Computed values

GGA-PBE gives FeMnPd6 (space group P4/mmm, tetragonal) a net magnetization of 1.1 μB/atom.
AM05 gives AsMn2Na2P (space group P4mm, tetragonal) (ferromagnetic (110) planes stacked antiferromagnetically) a mean density of states in a window of roughly ±0.4 eV centred on EF of 0.832 states/eV per atom and a largest local spin magnetic moment μ_spin of 2.135 μB.
GGA-PBEsol gives ruthenium (Ru) (under biaxial strain of +1% in the (0001) plane) an average volume per atom of 14 Å³ per atom. In the lab, unstrained Ru (P63/mmc) shows a volume of 13.57 Å³/atom (diffraction).
GGA-PBEsol predicts that F6Mg2Sr (space group P-3m1, trigonal) has a lowest Γ-point phonon frequency excluding acoustic modes (imaginary reported as negative) of 32.09 1/cm, a mean electronic dielectric constant ε∞ of 2.255, a n∞ (orientational average) of 1.502 and an extraordinary minus ordinary refractive index of 0.000.
GGA-PBE predicts that calcium carbonate (CaCO3) (space group Pnma, orthorhombic) (uniaxial [001] strain of -2%) has an elastic strain energy of 0.728 meV atom⁻¹ and a uniaxial stress (+ tensile, − compressive) of -0.756 GPa.
GGA-PBE gives Pb2CGe (space group P63mc) (+3.6% uniaxial strain along [1-100], other dimensions held) an average nearest-neighbour interatomic distance of 2.480 Å, a shortest bond length from C to its first coordination sphere of 2.353 Å and a largest C–ligand distance in the first coordination shell of 2.527 Å.
PBE+U predicts that F6K2LiMn (space group I4/mmm, tetragonal) has a net magnetization of 0.0 μB/atom.
GFN1-xTB (tight binding) gives C3Ti2V (space group Immm, orthorhombic) (under biaxial strain of -0.5% in the (100) plane) an average volume per atom of 9 Å³ per atom.
HSE06 predicts that CrLiO6Si2 (space group C2/c, monoclinic) (spin-polarized, FM) has a computed energy band gap of 5.0 eV.
PBE+D3(BJ) predicts that tetradymite-type Sb2SeTe2 (under biaxial strain of +1.5% in the (0001) plane) has a computed energy band gap of 0.0 eV. In experiments on unstrained Sb2SeTe2 (R-3m), the band gap is 0.34 eV (296 K, optical transmission).
PBE+D3(BJ) gives Cd4S2SeTe (space group Pm) (remark: without LO-TO splitting) a highest optical phonon frequency at Γ of 267 1/cm.
PET-MAD-S 1.6 (machine-learned potential) predicts that C4Nb2TaTi (space group P2/m, monoclinic) has an average volume per atom of 11 Å³ per atom.
PBE0@PBE gives a sheet of SnGeHf2O6 (+1.5% biaxial strain in its plane) (remark: doubtful) an ionization potential of 6.9 eV.
GGA-PBEsol predicts that Bi2MgO5 (space group Cmcm, orthorhombic) (P = 6 GPa) has a mean density of states in a window of roughly ±0.4 eV centred on EF of 0.283 states/eV per atom.
GGA-PBEsol gives Al4As2PSb (space group Pmm2, orthorhombic) (keeping the Ga4PAs2Sb lattice) (remark: without LO-TO splitting) a highest optical phonon frequency at Γ of 421 1/cm.
SevenNet-0+D3(BJ) (machine-learned potential) predicts that H4Li3Na (space group Pmmm, orthorhombic) has a VRH shear modulus G of 37.40 GPa, an E_VRH of 89.92 GPa, an isotropic Poisson ratio (VRH) of 0.202, an isotropic aggregate VP of 9.293 km/s, a S-wave velocity of the polycrystalline material of 5.678 km/s and a Debye temperature from elastic constants of 912.5 K.
LDA gives γ-molybdenum monocarbide an average volume per atom of 10 Å³ per atom.
HSE06@PBE predicts that a two-dimensional structure of molybdenum disulphide (MoS2) has a CBM depth below vacuum of 3.6 eV.
GGA-PBE gives CHfN5V5 (space group P3m1, trigonal) (-3.6% (0001) biaxial strain, out-of-plane dimension fixed) a computed energy band gap of 0.0 eV.
PBE+D3(BJ) gives rocksalt potassium fluoride a computed minimum direct band gap of 6.193 eV. In the lab, KF (Fm-3m) shows a band gap of 10.9 eV.
GGA-PBE predicts that wurtzite AlN (space group P63mc) (-2.25% uniaxial strain along [11-20]) (remark: without LO-TO splitting) has a highest optical phonon frequency at Γ of 714 1/cm. In the lab, AlN (F-43m) shows a highest zone-centre phonon of 646 cm⁻¹ (film, infrared spectroscopic ellipsometry).
LDA predicts that PZT 50/50 (Pb2ZrTiO6) (space group I4mm, tetragonal) (uniaxial [001] strain of +1%) has a computed minimum direct band gap of 2.653 eV.
GGA-PBEsol gives Hf2ZrTiO8 (space group Pm) (-2.4% biaxial strain in the (001) plane) a lattice constant a of 5.196 Å, a length of lattice vector b of 3.312 Å, a c-axis length of 7.704 Å, a crystal density of 8.046 g/cm^3, an average nearest-neighbour interatomic distance of 2.017 Å and a shortest bond length from O to its first coordination sphere of 1.941 Å.
LDA predicts that GeBiInTe4 (space group I-4m2) has an average volume per atom of 31 Å³ per atom.